| crystal | symmetry | method | remark | E_f [eV atom⁻¹] | observed |
|---|---|---|---|---|---|
| HfTiGe2Te8 | Cm, monoclinic | rVV10 | - | -0.37 | - |
| GeSi2C2Sn | P3m1, trigonal | r2SCAN+D3(BJ)-ATM | - | 0.35 | - |
| CaGa2C2 | P2/m, monoclinic | DFT (PBE) | - | 0.53 | - |
| InGa3AlP2As3 | Cm, monoclinic | DFT (LDA) | doubtful: it includes the strain energy of another functional's geometry | -0.34 | - |
| BaSeS | Cc | PET-OMat-S (machine-learned potential) | - | -1.39 | - |
| SrCdGeTe4 | P-42m, tetragonal | PBEsol+D3 | doubtful: it includes the strain energy of another functional's geometry | -0.59 | - |
| Ta2NbCN2 | Amm2, orthorhombic | PET-MAD-S 1.6 (machine-learned potential) | - | -1.02 | - |
| antimony telluride (Sb2Te3) | Pnma, orthorhombic | PBE+D3(BJ) | - | -0.08 | Sb2Te3 (rhombohedral, R-3m): formation enthalpy = -56.5 kJ/mol, or -0.117 eV/atom (298 K) |
| SrCaSn2O6 | I-42m, tetragonal | MACE-MPA-0 (machine-learned potential) | - | -2.36 | - |
| hafnium germanate (HfGeO4) | C2/m, monoclinic | DFT (PBE) | doubtful: it includes the strain energy of another functional's geometry | -2.52 | - |
| epsilon-FeSi-type nickel monosilicide | - | DFT (PBE) | - | -0.41 | NiSi (Pnma): formation enthalpy = -86.3 kJ/mol |
| Cu2Al5 | P-1, triclinic | MACE-MPA-0 (machine-learned potential) | doubtful | -0.07 | - |
| TiMoFe2 | P4/mmm, tetragonal | DFT (PBE) | - | -0.10 | - |
| Sn3ZnO4 | Pmm2, orthorhombic | rVV10 | - | -1.35 | - |
| AlGaI6O18 | P3, trigonal | SevenNet-l3i5 (machine-learned potential) | - | -0.74 | - |
| ZrPdNi2Si4 | Pm, monoclinic | DFT (PBE) | doubtful: it includes the strain energy of another functional's geometry | -0.46 | - |